Within rMS-RPBEl, Cs5F4Cl (space group C2/m) (+1.12% shear strain between [100] and [010]) is found to have a calculated minimum direct energy gap of 6.140 eV.

Within HSE06 hybrid DFT, RbClF2 (space group R-3m, no. 166) is found to have a calculated minimum direct energy gap of 5.479 eV.

Within optB88-vdW, KRbMg3GeP4 (space group P2) (+2.4% uniaxial strain along [001]) is found to have a calculated minimum direct energy gap of 1.201 eV.

Within HSE06 hybrid DFT, BiGaCd2O6 (space group R3, no. 146) (lattice fixed to that of Cd2AlBiO6) is found to have a calculated minimum direct energy gap of 1.837 eV.

Al3ScInSb5 (space group Imm2, no. 44) was studied in r2SCANh, where its calculated minimum direct energy gap equals 1.534 eV.

Within HSE06 hybrid DFT, Cu2BiLaO2Te2 (space group P4mm, no. 99) is found to have a calculated minimum direct energy gap of 0.757 eV.

Within HSE03, Ga3In2P3As2 (space group R3m, no. 160) (+1.5% equibiaxial strain in (11-20), other strain components zero) is found to have a calculated minimum direct energy gap of 0.507 eV, an E(ε) − E(0) of 5.648 meV per atom and a mean in-plane stress (negative in compression) of 2.473 GPa.

AlGaAg2S4 (space group I-4, no. 82) was studied in HSE06 hybrid DFT, where its calculated minimum direct energy gap equals 2.737 eV and its harmonic average of the effective mass of holes over crystal directions equals 0.733 m_0.

Ba2SrBr5Cl (space group Cm, no. 8) was studied in B1WC, where its calculated minimum direct energy gap equals 5.684 eV.

PdRb2Se2 (space group Immm, no. 71) (lattice fixed to that of Cs2PdSe2) was studied in evGW0@r2SCAN, where its calculated minimum direct energy gap equals 2.942 eV.

Within HSE12s, AlBNP (space group P3m1) (+0.75% biaxial strain in the (0001) plane) is found to have a calculated minimum direct energy gap of 2.208 eV.

Within HSE06 hybrid DFT, AuAgF6 (space group R-3) is found to have a calculated minimum direct energy gap of 2.644 eV.

Within TPSSh, AgGaS2 (silver gallium sulfide) (space group I-42d, no. 122) (lattice fixed to that of AgInS2) is found to have a calculated minimum direct energy gap of 1.564 eV. In experiments on unstrained AgGaS2 (chalcopyrite, I-42d), the band gap is 2.63 eV (direct).

Within M06, tetragonal silicon disulfide is found to have a calculated minimum direct energy gap of 5.118 eV.

PtTiSi (space group F-43m, no. 216) (+3% equibiaxial strain in (110), other strain components zero) was studied in HSE06 hybrid DFT, where its calculated minimum direct energy gap equals 2.382 eV.

Zn3MgNa2Rb2As4 (space group Fmm2, no. 42) (under 4.5 GPa) was studied in DFT (PBEsol), where its calculated minimum direct energy gap equals 0.608 eV.

Within AM05, KHgBiF6 (space group P-6) is found to have a calculated minimum direct energy gap of 3.448 eV.

Within HSE06 hybrid DFT, InScY2N4 (space group Cmmm, no. 65) is found to have a calculated minimum direct energy gap of 1.924 eV.

Within DFT (PBEsol), Cu3RbS2 (space group C2/m, no. 12) is found to have a calculated minimum direct energy gap of 0.468 eV.

Within r2SCANh, Ba3As2P4N8O6 (space group P-1) (+2.4% uniaxial strain along [001]) is found to have a calculated minimum direct energy gap of 5.126 eV, an E(ε) − E(0) of 3.938 meV per atom and a σ (uniaxial, tension positive) of 3.848 GPa.

Within DFT (PBEsol), Sc7GaN8 (space group Cmmm) is found to have a calculated minimum direct energy gap of 0.195 eV.

cubic boron arsenide (space group F-43m, no. 216) (+3% axial strain in the [001] direction) was studied in GFN1-xTB (tight binding), where its calculated minimum direct energy gap equals 3.261 eV. Experiment gives unstrained BAs (zinc blende, F-43m) a smallest direct gap of 4.12 eV (300 K, spectroscopic ellipsometry).

GaIn4AsSb4 (space group Imm2, no. 44) (biaxial ε_∥ = -1.2%, (001) plane) was studied in HSE06 hybrid DFT, where its calculated minimum direct energy gap equals 0.210 eV.

Within HSE06 hybrid DFT, SnGe2Si2 (space group R3m) is found to have a calculated minimum direct energy gap of 0.508 eV.